ordered GaAs0.5Sb0.5 (space group Pmn21), Ge incorporated on the Ga sublattice (Ge_{Ga}) (site 3 of 4), 1 in 16 by vdW-DF2 (remark: doubtful: it includes the strain energy of another functional's geometry) -> energy of substitution 0.72 eV
BaLaAu4 (space group I-4m2), (100)-oriented surface, 6.3 Å film by r2SCAN+SOC (remark: doubtful: it includes the strain energy of another functional's geometry) -> specific surface energy 0.86 J m-2
ordered Ga0.5Al0.5Sb (space group C222), Te incorporated on the Sb sublattice (Te_{Sb}), 6.25% Te by r²SCAN -> length of lattice vector a 3.189 Å, unit-cell edge length b 7.684 Å, length of lattice vector c 7.732 Å, mean distance between the dopant and its 6 nearest neighbours 3.043 Å, relative variation of the volume per atom 0.878 %
B2PN (space group Amm2) by r2SCAN+rVV10 -> volume 12.4 A^3/atom
Mo2V2S5Se3 (space group Pm) by PBEsol+DMFT -> maximum long-time d-shell magnetic moment in the paramagnetic phase 0.322 μB, maximum instantaneous local moment of a d shell 1.817 μB
MgZrPdZn (space group F-43m), (110)-oriented surface, 13.7 Å film by HSE (remark: doubtful: it includes the strain energy of another functional's geometry) -> specific surface energy 1.50 J m-2
ordered Ga0.4Al0.6N (space group I4/mmm), Zn incorporated on the Al sublattice (Zn_{Al}) (site 1 of 2), 1 in 15 by r²SCAN (remark: doubtful: the moment doesn't fit the electron count, so bands are partly filled on this k-mesh) -> calculated max. energy gap near EF 2.392 eV, calculated electronic gap between occupied and empty levels 0.000 eV; vs experiment: Ga0.4Al0.6N (alloy, P63mc): band gap = 5.0 eV (film, 10 K, band-edge photoluminescence peak)
1T-platinum disulfide by HSE -> calculated max. energy gap near EF 1.360 eV, calculated electronic gap between occupied and empty levels 1.360 eV; vs experiment: band gap = 0.95 eV
Li2CuRhO4 (space group P2/m), Al incorporated on the Cu sublattice (Al_{Cu}), 1 in 4 by MACE-MPA-0 (machine-learned potential) -> energy of substitution -6.02 eV
CrNbCN (space group R3m), (11-20)-oriented surface, 9.2 Å film by PBEsol+DMFT -> maximum long-time d-shell magnetic moment in the paramagnetic phase 1.414 μB, maximum instantaneous local moment of a d shell 2.271 μB
Sr2Ca2SnPb3Te8 (space group C2/m) by GGA-PBEsol -> volume 33.5 A^3/atom
Sn3BiTe4 (space group R-3m), neutral O interstitial, 32-atom cell, from the pure elements by HSE (remark: doubtful: it includes the strain energy of another functional's geometry) -> defect formation enthalpy ΔHf -1.47 eV
Ca2AlGaAs2O2 (space group Cm) by HISS -> mh* (harmonic average over directions) 0.281 m_0
HfGe4SiN8 (space group R3m), C incorporated on the N sublattice (C_{N}) (next to 1 Si), 1 in 32 by GGA-PBEsol -> energy of substitution 3.38 eV
ordered Hf0.8Zr0.2Fe (space group P4/mmm) by MACE-MPA-0 (machine-learned potential) (remark: without LO-TO splitting) -> highest Γ-point phonon frequency 244 cm^-1
YZnPS, freestanding sheet by LDA -> calculated max. energy gap near EF 0.925 eV, calculated electronic gap between occupied and empty levels 0.925 eV